- B₂BaMgO₅ (C2), -1% biaxial strain in the (100) plane: GGA-PBEsol (remark: without LO-TO splitting) highest Γ-point phonon frequency 1362 cm-1
- calcium peroxide (CaO₂) (C2/c), +3% uniaxial strain along [010], other dimensions held: r²SCAN (remark: without LO-TO splitting) highest Γ-point phonon frequency 883 cm-1
- CaSiF6 (Fm-3m): HSE (remark: without LO-TO splitting) highest Γ-point phonon frequency 729 cm-1
- Mn2OsSi (Pmmm), +1.2% biaxial strain in the (100) plane: MACE-MPA-0 (machine-learned potential) (remark: without LO-TO splitting) highest Γ-point phonon frequency 304 cm-1
- Hf₂N₃Ru (Immm): GGA-PBEsol (remark: without LO-TO splitting) highest Γ-point phonon frequency 613 cm-1
- MgC2 (P42/mnm), +1% biaxial strain in the (001) plane: DFT-LDA (remark: without LO-TO splitting) highest Γ-point phonon frequency 1962 cm-1
- ordered Al₀.₂₅Ga₀.₇₅P (P3m1): DFT-LDA (remark: without LO-TO splitting) highest Γ-point phonon frequency 450 cm-1
- ordered Sn₀.₅Ge₀.₂₅Si₀.₂₅ (Fmm2): GFN1-xTB (tight binding) (remark: doubtful: it relaxed to a cell whose proportions differ from the given one's by over 8%; without LO-TO splitting) highest Γ-point phonon frequency 352 cm-1
- AuIn₃Ta₄ (P4/mmm): GGA-PBEsol (remark: without LO-TO splitting) highest Γ-point phonon frequency 181 cm-1
- CdHgTe2 (I-42d): r²SCAN (remark: without LO-TO splitting) highest Γ-point phonon frequency 148 cm-1
- L21 Co₂GaHf: MACE-MPA-0 (machine-learned potential) (remark: without LO-TO splitting) highest Γ-point phonon frequency 202 cm-1
- CaClI (C2/m), at 2 GPa: PBEsol+D3 (remark: without LO-TO splitting) highest Γ-point phonon frequency 262 cm-1
- GaY4N5 (Imm2): GGA-PBEsol (remark: without LO-TO splitting) highest Γ-point phonon frequency 591 cm-1
- As₃Ga₃InN (Pm), +1.2% uniaxial strain along [001]: r²SCAN (remark: without LO-TO splitting) highest Γ-point phonon frequency 558 cm-1
- ordered In₀.₆Ga₀.₄Bi (R3m), on the lattice of In3Ga2Sb5: GGA-PBEsol (remark: without LO-TO splitting) highest Γ-point phonon frequency 195 cm-1
- Br₄FeLi (I4̄): HISS (remark: without LO-TO splitting) highest Γ-point phonon frequency 310 cm-1
- Zr4AgGa (I422): MACE-MPA-0 (machine-learned potential) (remark: without LO-TO splitting) highest Γ-point phonon frequency 155 cm-1
- BaCu₂Ge₂Y (P3̄m1): PET-OMat-S (machine-learned potential) (remark: without LO-TO splitting) highest Γ-point phonon frequency 193 cm-1
- IrMgTaZn (F4̄3m): SevenNet-0 (machine-learned potential) (remark: without LO-TO splitting) highest Γ-point phonon frequency 249 cm-1
- AlBNbTi₂ (P4/mmm), on the lattice of HfTi2AlB: HSE (remark: without LO-TO splitting) highest Γ-point phonon frequency 716 cm-1
- silicon phosphide (SiP) (R3̄m), at 3 GPa: rev-vdW-DF2 (remark: without LO-TO splitting) highest Γ-point phonon frequency 554 cm-1; vs experimental value: SiP (Cmc21) at ambient pressure: highest zone-centre phonon 554 cm⁻¹ (polarised Raman)
- WFe3Si2 (P4/mmm), +0.75% uniaxial strain along [100]: r²SCAN (remark: without LO-TO splitting) highest Γ-point phonon frequency 470 cm-1
- AgAuCu₂ (P2/m), on the lattice of Pd2AgAu: GGA-PBEsol (remark: without LO-TO splitting) highest Γ-point phonon frequency 186 cm-1
- ordered Sn₀.₆Si₀.₃Ge₀.₁ (R3m), at 6 GPa: N12 (remark: without LO-TO splitting) highest Γ-point phonon frequency 394 cm-1